First-principles data

According to PET-OMAD-S (machine-learned potential), Zr$_{4}$InAlN$_{2}$ (P$\bar{6}$m2) (-1% isotropic strain within the (0001) plane) has a volume of 16.3 Å³/atom.
At the PET-OMat-S+D3(BJ) (machine-learned potential) level, Cd$_{2}$PI (R3m) (-1.5% isotropic strain within the (0001) plane) shows a volume of 30.6 Å³/atom.
According to PBE+D3(BJ), Al$_{4}$Se$_{3}$S (P3m1) has a volume of 23.7 Å³/atom.
At the PBEsol level, In$_{2}$GaAlO$_{6}$ (P$\bar{6}$m2) (+1% isotropic strain within the (0001) plane) shows a volume of 11.6 Å³/atom.
At the rVV10 level, W$_{3}$MoSe$_{8}$ (P$\bar{6}$m2) shows a volume of 21.4 Å³/atom.
According to PBE, GaAlAsSb (R3m) (at a pressure of 2 GPa) has a volume of 25.8 Å³/atom.
According to PBE, La$_{3}$Pd$_{5}$Ni$_{2}$As$_{4}$ (C2/m) has a volume of 18.6 Å³/atom.
At the GFN1-xTB (tight binding) level, rutile titanium dioxide (P4$_{2}$/mnm) (uniaxial [001] strain of -1.6%) shows a volume of 9.2 Å³/atom. Experimentally, unstrained TiO2 (P42/mnm) has a volume of 10.41 Å³/atom (diffraction).
According to LDA, CoSnH3 (Cmcm) has a volume of 9.6 Å³/atom.
According to rSCAN, Ge$_{6}$Si$_{5}$C (P3m1) (remark: doubtful: the cell isn't fully relaxed) has a volume of 19.7 Å³/atom.
According to MACE-MPA-0 (machine-learned potential), Co2CrFe3O8 (R-3m) (-0.75% biaxial strain in the (0001) plane) has a volume of 11.1 Å³/atom.
According to PBEsol, RuNi$_{2}$Si$_{6}$ (P$\bar{3}$m1) has a volume of 13.6 Å³/atom.
According to PET-OMAD-S+D3(BJ) (machine-learned potential), W$_{2}$S$_{3}$Se (Pmc2$_{1}$) has a volume of 17.1 Å³/atom.
At the PET-OMAD-S (machine-learned potential) level, GeMoCSn (Pmm2) shows a volume of 18.7 Å³/atom.
According to PET-OMat-S (machine-learned potential), Tl2AgTiF6 (Fm-3m) (+1% biaxial strain in the (001) plane) has a volume of 17.9 Å³/atom.
At the PBEsol level, wurtzite-derived zinc silicon nitride shows a volume of 10.4 Å³/atom.
According to PBE, β-germanium nitride (relaxed from P63) has a volume of 13.0 Å³/atom.
According to SevenNet-0 (machine-learned potential), Ga$_{3}$AlN$_{2}$As$_{2}$ (Cm) has a volume of 17.6 Å³/atom.
At the PET-OMat-S (machine-learned potential) level, δ3-molybdenum mononitride (uniaxial [0001] strain of -2%) shows a volume of 10.1 Å³/atom. Measurements on unstrained MoN (P63mc) find a volume of 10.01 Å³/atom (diffraction).
According to PBE, Ta$_{5}$NbN$_{6}$ (R3) has a volume of 13.2 Å³/atom.
According to SevenNet-l3i5 (machine-learned potential), Cs$_{2}$HfS$_{3}$ (P2$_{1}$/m) has a volume of 30.4 Å³/atom.
According to PET-MAD-S 1.6+D3(BJ) (machine-learned potential), Sb$_{8}$Te$_{9}$ (R$\bar{3}$m) (uniaxial [11$\bar{2}$0] strain of -1%) has a volume of 32.3 Å³/atom. When unstrained Sb8Te9 (R-3m) is measured, the volume is 31.85 Å³/atom (293 K, diffraction).
According to PBEsol, B2 CoFe (Pm$\bar{3}$m) (uniaxial [110] strain of -3%) has a volume of 11.0 Å³/atom. Experimentally, unstrained CoFe (Pm-3m) has a volume of 11.66 Å³/atom (diffraction).
At the SevenNet-l3i5 (machine-learned potential) level, Hf$_{2}$CN (Cm) shows a volume of 12.1 Å³/atom.
At the PBEsol level, InGaAlP3 (Cm) shows a volume of 21.8 Å³/atom.
According to rigid-ion Morse (force field), Mg$_{3}$Zn$_{5}$O$_{8}$ (Pm) has a volume of 11.8 Å³/atom.
At the PBE level, Ba3SiS (Pm-3m) shows a volume of 42.7 Å³/atom.
At the EAM (force field) level, Mg2PtPd (Fm-3m) (-1% uniaxial strain along [111]) shows a volume of 17.7 Å³/atom.
According to PBE, B2 NiMn (at a pressure of 10 GPa) has a volume of 11.7 Å³/atom. When NiMn (P4/mmm) at ambient pressure is measured, the volume is 11.89 Å³/atom (diffraction).
At the PBEsol level, InGa$_{2}$Sb$_{3}$ (I$\bar{4}$m2) (-1.2% isotropic strain within the (100) plane) shows a volume of 30.1 Å³/atom.
At the PBEsol level, Pb$_{4}$Te$_{3}$Se (Pm$\bar{3}$m) shows a volume of 32.0 Å³/atom.
At the r²SCAN level, TiZn2 (Fd-3m) shows a volume of 14.8 Å³/atom. Measurements on TiZn2 (P63/mmc) find a volume of 15.19 Å³/atom (diffraction).